Formula; Symmetry; System; Method; Cell volume per atom [Å³ per atom]; experiment
InCuO; Cmme; -; MACE-MPA-0 (machine-learned potential); 17.7; -
orthorhombic AuAg2Sn3; Fmm2; -; PET-OMAD-S (machine-learned potential); 21.2; -
Pb2TeS; P4/mmm; -; GGA-PBEsol; 29.8; -
rock-salt MgO; -; -; RPBE; 10.1; volume = 9.44 Å³/atom (diffraction)
rhombohedral Sc3AlO6; R3; -; GGA-PBE; 11.1; -
hexagonal NbReS4; P-6m2; -; PBE+D3(BJ); 17.7; -
orthorhombic RuNi2Cu; Cmmm; -; MACE-MPA-0 (machine-learned potential); 12.1; -
trigonal InAl2P2N; P3m1; -; r2SCAN+D3(BJ)-ATM; 18.4; -
hexagonal CaPb2; P63/mmc; -1% biaxial strain in the (0001) plane; revPBE; 33.7; -
layered LiNiO2; -; +1.6% biaxial strain in the (0001) plane; PET-OMat-S (machine-learned potential); 8.9; -
tetragonal TaAs; I41md; -; r2SCAN+SOC; 17.4; -
tetragonal Y6AlC2Pb; P4/mmm; -3% biaxial strain in the (001) plane; DFT-LDA; 21.1; -
cubic Ba2SnTiO6; Fm-3m; -1% biaxial strain in the (001) plane; PET-OMAD-S (machine-learned potential); 13.1; -
hexagonal AlBP2; P-6m2; -; PET-OMat-S+D3(BJ) (machine-learned potential); 19.3; -
rhombohedral SrAg2ZrSn2; R3m; -; AM05; 25.3; -
monoclinic Pb2SiSe4; P21/c; +3% uniaxial strain along [001]; GFN1-xTB (tight binding); 25.5; unstrained Pb2SiSe4 (P21/c): volume = 27.97 Å³/atom (diffraction)